Crystal, Space group, Case, experiment, Functional, Volume [Å³ per atom]
Cd5ZnO6, P-3m1, -, -, DFT-PBEsol, 12.4
CuAu-ordered GaInSb₂, -, 1.5 GPa, -, DFT-PBEsol, 30.6
Y3TaO7, Cmcm, +1% biaxial strain in the (001) plane, unstrained Y3TaO7 (C2221): volume 13.17 Å³/atom (diffraction), DFT-PBE, 13.6
tetragonal YAl₄N₅, I4/m, -, -, DFT-r2SCAN, 9.7
Ge3Si3N8, P-6, +2% uniaxial strain along [0001], -, DFT-PBE, 11.9
tetragonal NaBi, P4/mmm, -, -, PW91, 29.2
rhombohedral MgNiO₂, R-3m, -, -, DFT-PBEsol, 9.1
monoclinic SnGe₂, C2/m, (001) in-plane biaxial strain of +2%, -, MACE-MPA-0 (machine-learned potential), 27.6
orthorhombic Zr₂TiSiO₈, Cmmm, -, -, SevenNet-l3i5 (machine-learned potential), 11.3
cubic PbTiO₃, Pm-3m, 12 GPa, PbTiO3 (P4mm) at ambient pressure: volume 12.63 Å³/atom (diffraction), RPBE, 12.0
trigonal SnSi₅C₆, P3m1, 6 GPa, -, DFT-r2SCAN, 10.9
Ga3AlP4, P-4m2, -, -, PET-OMAD-S (machine-learned potential), 20.2
monoclinic HgSiO₃, C2/m, 2 GPa, -, MACE-MPA-0 (machine-learned potential), 11.9
tetragonal Fe, I4/mmm, -, "Fe (Im-3m): volume 11.64 Å³/atom (10 K, diffraction)", DFT-PBE, 10.8
Ni2GeSi, Pmm2, +2% uniaxial strain along [100], -, PET-OMat-S (machine-learned potential), 12.4
cubic perovskite PbSnO₃, Pm-3m, -, PbSnO3 (Fd-3m): volume 15.39 Å³/atom (diffraction), DFT-PBEsol, 13.5